DFT results

formula	space group	case	expt.	theory	remark	calculated E_gap [eV]
BaMg2Ag4	I4/mmm	-	-	DFT (r2SCAN)	-	0.0
TiFe	Cmmm	constrained to the MnFe lattice	unstrained TiFe (CsCl type, Pm-3m): band gap 0 eV (a metal, no gap)	DFT (r2SCAN)	doubtful: it relaxed to a cell whose proportions differ from the given one's by over 8%	0.0
ordered ZnS0.25Se0.25Te0.5	P3m1	-	-	M08-HX	-	4.0
K2Ca2SbAs	P4mm	-	-	DD-r2SCANH	-	2.8
Al2In2NAsSb2	Fmm2	-	-	hybrid DFT (HSE06)	-	0.0
Ti2TaMo3	P4mm	-	-	HSEsol	-	0.0
HfNb2S6	P-31m	-	-	rVV10	-	0.0
Cr3CoSn2	P4mm	-	-	DFT (LDA)	-	0.0
K5PS	P4/mmm	-	-	PBEsol+D3(BJ)	-	0.9
ordered Sc0.5In0.5N	P4/nmm	-	-	rSCAN	-	0.9
SrMg2Sb2	I4/mmm	-	-	hybrid DFT (HSE06)	-	0.7
K2PBr5	I4mm	-	-	DD-RSH-CAM	-	4.3
2H-BaNiO3	P63/mmc	-	-	DFT (LDA)	-	1.0
YPt3P	P4mm	-	-	PBEsol+SOC	-	0.0
Pt2AgCu5	I4/mmm	-	-	hybrid DFT (HSE06)	-	0.0
V2Se3	R-3c	-	-	DFT (PBEsol)	not the ground state; doubtful	0.0
YScO2S	P4mm	-	-	hybrid DFT (HSE06)	-	4.4
wurtzite zinc telluride	P6_3mc	under +2.25% shear between [1-100] and [11-20]	ZnTe (P63mc): band gap 2.3 eV (nanostructure, micro-photoluminescence of single nanowires at room temperature)	BLYP	-	0.9
ScBiAs2O8	Pnc2	-	-	hybrid DFT (HSE06)	-	4.8
zircon-type LuPO4	I41/amd	at 8 GPa	LuPO4 (I41/amd) at ambient pressure: band gap 8.27 eV (approximate value)	hybrid DFT (HSE06)	-	8.4
LaHfAu2Ga2	P-6m2	-	-	HSE03	-	0.0
ScHfCu4	P4/mmm	-	-	hybrid DFT (HSE06)	-	0.0
VRuPtAu	Pmmm	+3% biaxial strain in the (100) plane	-	LDA (VWN)	-	0.0
Ba2CdO3	Immm	-	-	MS2	-	2.0
PbSnZn2Te4	C2/m	-	-	DFT (r2SCAN)	-	0.0
KRb2Cu3AsP	R3m	-	-	hybrid DFT (HSE06)	-	2.1
AgCu	P4/nmm	-	-	hybrid DFT (HSE06)	-	0.0
MgB2SiO6	R-3	-	-	rSCAN	-	6.6
BaAg2Pb2	I4/mmm	-	-	DFT (PBEsol)	-	0.0
SiSSe	Ima2	-	-	DD-r2SCANH	-	4.5
CsAg3Se2	P-3m1	-	-	r2SCAN50	-	5.2
Rh4Sn7Pb	P-43m	-	-	LDA (VWN)	-	0.0